1. hexagonal GaNb<sub>4</sub>C<sub>2</sub>P (space group P-6m2): HISS volume per atom 13.8 Å^3/atom
2. SrCaAu2Ga2 (space group P-3m1), -0.75% uniaxial strain along [1-100]: DFT-HSE06 volume per atom 23.4 Å^3/atom
3. trigonal HgMn<sub>5</sub>S<sub>2</sub>Te<sub>4</sub> (space group P3m1): DFT-PBEsol (remark: not the ground state) magnetic moment 2.02 μB/atom
4. tetragonal Sc<sub>4</sub>SiGeS<sub>2</sub> (space group I-4m2): SCAN+rVV10 volume per atom 19.1 Å^3/atom
5. WCuNi2 (space group I-4m2), on the lattice of WPtNi2: DFT-r2SCAN N(E) within ~0.2 eV of E<sub>F</sub> 0.883 states/eV per atom, ⟨v<sub>F</sub>⟩ 2.251 10⁵ m/s, maximum atom-resolved spin moment 0.000 μ_B
6. trigonal Al<sub>2</sub>TiSr<sub>3</sub>O<sub>9</sub> (space group P-3m1): DFT-HSE06 calculated VBM–CBM gap 0.00 eV
7. triclinic Ga<sub>2</sub>ZnSeSTe<sub>2</sub> (space group P1), -3% isotropic strain within the (100) plane: DFT-HSE06 calculated smallest direct gap 2.184 eV
8. tetragonal AlBF<sub>4</sub> (space group I-42m): DFT-HSE06 formation energy from the elements -2.44 eV atom⁻¹
9. hexagonal NiHfC (space group P-62m): DFT-HSE06 (remark: doubtful: it includes the strain energy of another functional's geometry) formation energy from the elements -0.38 eV atom⁻¹
10. trigonal ZnBa<sub>2</sub>F<sub>6</sub> (space group P-3m1), uniaxial [0001] strain of +1.5%: DFT-PBEsol wavenumber of the lowest-lying optical phonon at the Brillouin zone centre (negative if imaginary) -60.50 1/cm, relative permittivity ε<sub>r</sub> (electronic contribution, averaged over directions) 2.767, zero-frequency electronic refractive index (directional average) 1.663, birefringence (n<sub>e</sub> − n<sub>o</sub>) -0.003
11. orthorhombic Ca<sub>4</sub>SSe<sub>3</sub> (space group Cmmm), -3.6% (001) biaxial strain, out-of-plane dimension fixed: DFT-PBEsol static dielectric constant κ 11.0
12. tetragonal ZnLiCsO<sub>2</sub> (space group I-4m2): AM05+U relative permittivity ε<sub>r</sub> (electronic contribution, averaged over directions) 3.721, zero-frequency electronic refractive index (directional average) 1.929, birefringence (n<sub>e</sub> − n<sub>o</sub>) -0.018
13. tetragonal ZnCdMg<sub>2</sub>Te<sub>4</sub> (space group P-4m2): DFT (LDA) volume per atom 31.1 Å^3/atom
14. monoclinic GaAgTe<sub>2</sub>O<sub>8</sub> (space group C2/m): DFT-r2SCAN formation energy from the elements -0.96 eV atom⁻¹
15. tetragonal Mn<sub>4</sub>Fe (space group I4/m), in the FeNi<sub>4</sub> lattice: DFT-r2SCAN maximum atom-resolved spin moment 2.284 μ_B
16. tetragonal Au<sub>4</sub>Cs<sub>6</sub>BrCl (space group I4/mmm): vdW-DF-C09 calculated smallest direct gap 1.927 eV
17. Ba2Zn2SiGe (space group P-6m2): DFT-HSE06 N(E) within ~0.2 eV of E<sub>F</sub> 0.129 states/eV per atom, Hill shear modulus 33.90 GPa, isotropic Young's modulus in the Voigt–Reuss–Hill (VRH) scheme 81.25 GPa, c<sub>11</sub> 100.9 GPa, c<sub>12</sub> 18.62 GPa, c<sub>13</sub> 24.56 GPa
18. hexagonal InPdTi (space group P6<sub>3</sub>/mmc), in the TiPdAl lattice: HSE12 N(E) within ~0.2 eV of E<sub>F</sub> 0.402 states/eV per atom
19. tetragonal AlIn<sub>2</sub>Ti<sub>3</sub> (space group P4/mmm), in the Sc<sub>3</sub>In<sub>2</sub>Al lattice: DFT-PBEsol N(E) within ~0.2 eV of E<sub>F</sub> 1.095 states/eV per atom, orientationally averaged unscreened plasma frequency 3.329 eV, ħω_p,ab 3.793 eV, bulk resistivity × MFP, directional mean 13.97 10⁻¹⁶ Ω m², bulk resistivity × MFP, basal plane 10.67 10⁻¹⁶ Ω m², product of resistivity and electron mean free path along the c direction 36.62 10⁻¹⁶ Ω m²
20. monoclinic ScLuNa<sub>2</sub>SeS<sub>3</sub> (space group Pm): WC calculated smallest direct gap 1.614 eV
21. tetragonal AlZnIr<sub>2</sub> (space group I4/mmm): DFT-r2SCAN lattice parameter a 4.234 Å, lattice constant c 5.997 Å, crystallographic density D<sub>x</sub> 14.73 g/cm^3, avg. NN distance r<sub>NN</sub> 2.594 Å, mean Al–neighbor distance (8 nearest neighbors) 2.594 Å
22. trigonal SnTlAgCl<sub>6</sub> (space group P312): optB88-vdW average electron effective mass 1.16 m₀
23. triclinic Mg<sub>6</sub>S<sub>2</sub>Te<sub>3</sub>Se (space group P1): DFT (LDA) volume per atom 27.8 Å^3/atom
24. tetragonal Cu<sub>2</sub>SrTe<sub>2</sub> (space group I4/mmm), uniaxial [100] strain of +1.2%: HSE12s+SOC calculated smallest direct gap 1.288 eV, E(ε) − E(0) 0.936 meV per atom, uniaxial stress (tension positive) 1.000 GPa
25. Ni5Ag3 (space group Cmmm), on the lattice of Pd5Ag3: MVS calculated VBM–CBM gap 0.00 eV
26. L12 SnNi<sub>3</sub>: DFT-HSE06 calculated VBM–CBM gap 0.00 eV [lab value: SnNi3 (P63/mmc): band gap 0 eV (metallic, no gap)]
27. Y5Ga (space group P4/mmm): DFT-PBEsol c<sub>33</sub> 63.03 GPa, c<sub>44</sub> 39.02 GPa, orientationally averaged unscreened plasma frequency 3.039 eV, ħω_p,ab 3.164 eV, bulk resistivity × MFP, directional mean 16.11 10⁻¹⁶ Ω m², bulk resistivity × MFP, basal plane 15.82 10⁻¹⁶ Ω m²
28. orthorhombic SiGe<sub>3</sub>S<sub>4</sub>Se<sub>4</sub> (space group Imm2): SevenNet-l3i5+D3(BJ) (machine-learned potential) (remark: doubtful: it relaxed to a cell whose proportions differ from the given one's by over 8%) formation energy from the elements -0.37 eV atom⁻¹
29. monoclinic AlIn<sub>3</sub>P<sub>3</sub>Sb (space group Cm): DFT-r2SCAN volume per atom 26.4 Å^3/atom
30. hexagonal Lu<sub>2</sub>RbCsO<sub>4</sub> (space group P-6m2): DFT-PBEsol (remark: without LO-TO splitting) maximum zone-center phonon frequency (no LO-TO splitting) 482 1/cm
31. hexagonal Ta<sub>2</sub>Ca<sub>4</sub>O<sub>9</sub> (space group P6<sub>3</sub>/m): optPBE-vdW (remark: doubtful: it includes the strain energy of another functional's geometry) formation energy from the elements -3.30 eV atom⁻¹
32. trigonal B<sub>4</sub>P<sub>3</sub>Sb (space group P3m1), uniaxial [1-100] strain of +0.5%: BEEF-vdW wavenumber of the lowest-lying optical phonon at the Brillouin zone centre (negative if imaginary) 105.9 1/cm